When CaMn2O4 (Pbcm) is measured, the volume is 10.89 Å³/atom (293 K, diffraction). When CaMn2O4 marokite is calculated with HSE06, the volume is 10.9 Å³ per atom.
In experiments on HfB2O5 (P21/c), a = 4.384, b = 6.905, c = 8.973 Å (X-ray diffraction, on the paper's own axes). We ran LAK on beta-HfB2O5 and found that its lattice constant a is 4.408 Å, its lattice constant b is 6.938 Å, its lattice constant c is 9.006 Å and its cell angle β is 90.72 degrees.
When TiN (Fm-3m) is measured, the longitudinal speed of sound is 9.4 km/s (Brillouin scattering), the transverse speed of sound is 5.72 km/s (Brillouin scattering) and the Debye temperature is 636 K (B1, calorimetric, computed per mole of metal atoms, not per mole of all atoms, low-temperature specific heat). We ran revPBE+D3 on TiN and found that its longitudinal speed of sound is 10.2 km/s, its transverse speed of sound is 6.11 km/s and its Debye temperature is 956 K.
In experiments on NiCO3 (R-3c), the volume is 8.98 Å³/atom (diffraction). When calcite-type NiCO3 is calculated with r²SCANh, the volume is 8.9 Å³ per atom.
We ran SCAN on monoclinic Ba2CuTeO6 (space group C2/m) and found that its lattice constant a is 10.260 Å, its lattice constant b is 5.714 Å, its lattice constant c is 10.137 Å and its cell angle β is 107.92 degrees.
When K4Nb6O17 (Pna21) is measured, the band gap is 3.3 eV (layered photocatalyst). We ran r²SCANh on orthorhombic K4Nb6O17 (space group Pna21) and found that its calculated band gap is 4.17 eV.
Experiment gives K2Te (Fm-3m) a = 8.168 Å (antifluorite). We ran HSE06 on antifluorite K2Te and found that its lattice constant a is 8.183 Å.
We ran AM05, Reuss's bound, as under hydrostatic pressure on tetragonal Li2B4O7 (space group I41cd) and found that its bulk modulus is 33 GPa.
We ran PBE on tetragonal HfAu (space group P4/nmm) and found that its formation energy is -0.55 eV per atom.
Experimentally, BaSe (Fm-3m) has a refractive index of 2.268 (B1, at 589 nm). We ran revPBE on NaCl-type BaSe (remark: of the electrons alone, at long wavelengths) and found that its refractive index is 2.25 and its birefringence is 0.000.
When GdC2 (I4/mmm) is measured, a = 3.718, c = 6.275 Å (diffraction). We ran r²SCAN+D4 on tetragonal GdC2 and found that its lattice constant a is 3.709 Å and its lattice constant c is 6.254 Å.
When α-Li2O (at the r²SCAN equilibrium geometry) is calculated with r²SCAN0, the calculated least direct gap is 8.35 eV.
Experiment gives CdF2 (Fm-3m) a refractive index of 1.56 (at 589 nm, 298 K). We ran r²SCAN with independent particles and r²SCAN's gap, at 589 nm on cubic CdF2 (at the r²SCAN equilibrium geometry) and found that its refractive index is 1.66 and its birefringence is 0.000.
We ran PBEsol-1/2 on RbBa2P5O15 (space group Pc) (on the r2SCAN structure) and found that its calculated least direct gap is 7.81 eV.
We ran PBE+D3 on Ni2TiSn (space group Fm-3m) and found that its magnetic moment is 0.00 μB per atom.
When BeO (P63mc) is measured, the bulk modulus is 224 GPa (wurtzite). When wurtzite BeO is calculated with revTPSS, the bulk modulus is 213 GPa.
Measurements on Ba4Ga4SnSe12 (P-421c) find a = 13.607, c = 6.51 Å (tetragonal). We ran PBE on tetragonal Ba4Ga4SnSe12 (space group P-421c) and found that its lattice constant a is 13.925 Å and its lattice constant c is 6.549 Å.
We ran BLYP on Zr2InC MAX phase and found that its elastic constant C33 is 192 GPa, its elastic constant C44 is 61.4 GPa and its elastic constant C66 is 84.1 GPa.
As measured, Cs2AgBiBr6 (Fm-3m) has a bulk modulus of 27.3 GPa. We ran vdW-DF-cx on Cs2AgBiBr6 double perovskite and found that its bulk modulus is 26 GPa.
When orthorhombic ErFeO3 is calculated with PBE0, the static dielectric constant is 25.7.
When orthorhombic GdMnO3 is calculated with r²SCAN0, the magnetic moment is 0.60 μB per atom.
Experiment gives Ba2YInTe5 (Cmc21) a band gap of 1.36 eV (powder, diffuse reflectance). When orthorhombic Ba2YInTe5 (space group Cmc21) (geometry optimized at the r²SCAN+rVV10 level) is calculated with B3LYP, the calculated band gap is 1.73 eV.
In the lab, SnS (Pnma) shows a Debye temperature of 300 K (orthorhombic layer, calorimetric, three-dimensional Debye fit over narrow temperature range). We ran HSE06+D3 on alpha-SnS (space group Pnma) and found that its Debye temperature is 266 K.
We ran HSEsol on orthorhombic CoB (space group Pnma) and found that its spin moment of Co is 0.00 μB.
When tetragonal Rh2VSn (space group I4/mmm) is calculated with r²SCAN0 (remark: in its own antiferromagnetic order), the magnetic moment is 0.00 μB per atom.
In experiments on NaBrO3 (P213), the volume is 15.09 Å³/atom (diffraction). When cubic NaBrO3 (space group P213) is calculated with optB88-vdW, the volume is 14.9 Å³ per atom.
Experiment gives RbPb2Br5 (I4/mcm) a volume of 32.05 Å³/atom (diffraction). When tetragonal RbPb2Br5 (space group I4/mcm) is calculated with HSE06, the volume is 34.5 Å³ per atom.
When Li2S (Fm-3m) is measured, a = 5.708 Å (antifluorite). We ran PBE on antifluorite Li2S (space group Fm-3m) and found that its lattice constant a is 5.706 Å.
When NdTe2 (P4/nmm) is measured, the band gap is 0.48 eV. When NdTe2 (space group P4/nmm) (on the r2SCAN+rVV10 structure) is calculated with HISS (remark: 4f levels left out), the calculated band gap is 0.00 eV.
We ran PBE0 on YAP (YAlO3) and found that its calculated least direct gap is 8.22 eV.
Experimentally, Tl3AsS4 (Pnma) has a band gap of 1.8 eV. We ran vdW-DF3-opt2 on Tl3AsS4 fangite and found that its calculated least direct gap is 1.34 eV.
When RbF (Fm-3m) is measured, the highest zone-centre phonon is 156 cm⁻¹ (far-infrared reflection). When rock-salt RbF (space group Fm-3m) is calculated with LAK (remark: without LO-TO splitting), the highest zone-center phonon is 172 cm⁻¹.